Simulation summary

formula, space group, system, method, remark, result, measured
Ni4Ge3Si, P21/m, "(103) surface, no spin", r2SCAN+rVV10, -, electron work function 4.81 eV, -
InClF2, "P-1, no. 2", (100) face, "HSE06, as a correction to r2SCAN+rVV10", -, HSE06 ionization potential 9.42 eV; HSE06 electron affinity 4.34 eV, -
TiFeCoSi, "R-3m, no. 166", -, DFT (r2SCAN), -, largest site-resolved magnetic moment 1.07 Bohr magnetons; saturation magnetization 0.00 T; magnitude of the spin polarization at the Fermi level 0.00 %; energy gain of the FM state over the most stable alternative spin configuration -6 meV per magnetic atom, TiFeCoSi (F-43m): saturation moment per atom = 0.3108 μB (magnetometry)
chalcopyrite-type ZnSnP2, -, -, r2SCAN+rVV10, -, ΔE_f -0.26 eV per atom, formation enthalpy = -86.6 kJ/mol
Sr2SiO4, Pnma, -, "PBEsol ΔSCF, scaled to measurement", -, predicted lowest Ce³⁺ 4f → 5d excitation energy 2.76 eV, -
LiMgMnIn14As16, Fmm2, (010) surface, DFT (r2SCAN), -, "molecular H2O adsorption energy (DFT, r2SCAN) -0.79 eV", -
MgW2CN2, "P63/mmc, no. 194", (0001) face, DFT (r2SCAN), -, electron work function 3.08 eV, -
YNbO4, "P2/c, no. 13", -, DFT (r2SCAN), without LO-TO splitting, highest optical phonon frequency at Γ 805 cm-1, "YNbO4 (M fergusonite (monoclinic), C2/c): highest zone-centre phonon = 815 cm⁻¹ (powder, Raman-active modes only, Raman spectroscopy)"
LiMg2(OH)2F3, "P3m1, no. 156", -, "r2SCAN+rVV10, averaged at 300 K", -, avg. m_h* 4.32 mₑ, -
WSiO5, "C2/c, no. 15", -, hybrid DFT (HSE06), -, "N_v*K* (electrons, HSE06) 3.5; minimum eigenvalue of the electron effective mass tensor at the HSE06 level 0.58 mₑ; HSE06 electron effective mass along the heaviest direction 13.25 mₑ; HSE06 minimum direct CB1–CB2 splitting near the CBM 0.31 eV; assured electron complexity factor (HSE06) 3.3; assured conduction-band density of states effective mass at the HSE06 level 2.54 mₑ", -
Si2BC2P, "Cmc21, no. 36", -, a fit to the RPA's screening (on r2SCAN's bands), -, inverse screening length 1.43 Å⁻¹, -
KCuU2V2O12, "P21/c, no. 14", N incorporated on the O sublattice (N_O), "r2SCAN, against HSE06's band edges", -, energy of the defect's acceptor level (E_VBM = 0) 0.84 eV; distance of the deepest charge transition level from the closer band edge 0.84 eV, -